Simulation summary

Cl4Cs2CuLi [C2] was studied in r²SCAN, where its volume per atom equals 29.6 A^3/atom.
Within r2SCAN+D4, Ag2HgS2 [C2/m] is found to have a volume per atom of 21.1 A^3/atom. As measured, Ag2HgS2 (P21/c) has a volume of 20.34 Å³/atom (diffraction).
AlLaPt [I4_1md] was studied in r²SCAN, where its volume per atom equals 23.7 A^3/atom.
CoLiS2Tl [Imma] was studied in r²SCAN, where its volume per atom equals 20.4 A^3/atom.